DFT results

| Compound | Symmetry | System | Method | Remark | Calculated widest gap in the density of states around EF [eV] | measured |
|---|---|---|---|---|---|---|
| scheelite-type CaMoO4 | I41/a | Si substituting for O, 1 in 16 | HSE03 | doubtful | 1.371 | undoped CaMoO4 (tetragonal scheelite, I41/a): band gap = 4.5 eV (single crystal, optical absorption) |